{"compound": "Pd2AuSn4", "space_group": "No. 166", "system": "(0001)-oriented surface, 9.2 Å slab", "method": "HSE", "theoretical E_gap [eV]": 0.0}
{"compound": "CdAt2", "space_group": "No. 164", "system": "freestanding sheet, 2L", "method": "rev-vdW-DF2", "theoretical E_gap [eV]": 1.5}
{"compound": "TaNb2Se6H3", "space_group": "No. 8", "method": "GW (G₀W₀@r2SCAN)", "theoretical E_gap [eV]": 2.3}
{"compound": "Nb3MoCN2", "space_group": "Immm", "system": "(100) surface, 8.7 Å film", "method": "HISS", "theoretical E_gap [eV]": 0.0}
{"compound": "SrMnTeO6", "space_group": "No. 149", "method": "HSE12", "theoretical E_gap [eV]": 4.6}
{"compound": "W2Co3Ni3", "space_group": "R32", "system": "(10-10) surface, 3.9 Å film", "method": "PBEsol+DMFT", "theoretical E_gap [eV]": 0.0}
{"compound": "Janus SnSSe", "space_group": "P3m1", "system": "sheet, 5 layers", "method": "GLLB-SC", "theoretical E_gap [eV]": 0.8, "observed": "SnSSe (alloy, P-3m1): band gap 1.59 eV (nanostructure, diffuse reflectance)"}
{"compound": "CdNiF4", "system": "film with its surfaces parallel to the (010) planes, ~10 Å thick ({110} of the parent tetragonal lattice), outermost F replaced by Br", "method": "r²SCAN", "theoretical E_gap [eV]": 0.6}
{"compound": "AuCoO2", "space_group": "No. 166", "system": "(11-20)-oriented surface, 12.9 Å slab", "method": "r²SCAN", "theoretical E_gap [eV]": 0.0}
{"compound": "GaAl2PAs2", "space_group": "No. 71", "system": "(100)-oriented surface, 3.6 Å slab", "method": "vdW-DF-cx", "theoretical E_gap [eV]": 0.3}
{"compound": "Hf2VC3", "space_group": "No. 139", "method": "SCAN+rVV10", "theoretical E_gap [eV]": 0.0}
{"compound": "TaMo5", "space_group": "P-3m1", "system": "(10-10) surface, 11.6 Å film", "method": "GGA-PBEsol", "theoretical E_gap [eV]": 0.0}
{"compound": "Ti4NbN4", "space_group": "No. 87", "method": "r²SCAN", "theoretical E_gap [eV]": 0.0}
{"compound": "HfZr4PtS12", "space_group": "C2/m", "method": "HSE06+D3(BJ)", "theoretical E_gap [eV]": 1.7}
{"compound": "HgGeSe", "space_group": "Pmn21", "system": "(110) surface, 16.6 Å film", "method": "HSE12", "theoretical E_gap [eV]": 0.3}
{"compound": "SrZn3", "space_group": "Pmmn", "system": "(100) surface, 4.3 Å film", "method": "r2SCAN+SOC", "theoretical E_gap [eV]": 0.0}
{"compound": "Ni2Al5", "system": "film with its surfaces parallel to the (001) planes, thickness ≈ 10 Å, Ga substituted for the outermost Al", "method": "HISS", "theoretical E_gap [eV]": 0.0}
{"compound": "Pd2Ni", "space_group": "I4/mmm", "system": "(001) surface, 21.8 Å film", "method": "GGA-PBEsol", "theoretical E_gap [eV]": 0.0}
{"compound": "Sc3RuAl3Sn2", "space_group": "No. 189", "system": "(10-10)-oriented surface, 6.0 Å slab", "method": "GGA-PBEsol", "theoretical E_gap [eV]": 0.0}
{"compound": "Rh3Zn2Sb", "space_group": "No. 164", "system": "(11-20)-oriented surface, 4.3 Å slab", "method": "HSE", "theoretical E_gap [eV]": 0.0}
{"compound": "InGa4As2Sb3", "space_group": "No. 119", "method": "HSE", "theoretical E_gap [eV]": 0.4}
{"compound": "Ir4Pt4CuNi5", "space_group": "P-1", "method": "HISS", "theoretical E_gap [eV]": 0.0}
{"compound": "Sb2AsTeSe", "space_group": "No. 12", "method": "HSE06+D3(BJ)", "theoretical E_gap [eV]": 0.0}
{"compound": "MoCrAs3P", "space_group": "No. 8", "method": "DFT-LDA", "theoretical E_gap [eV]": 0.0}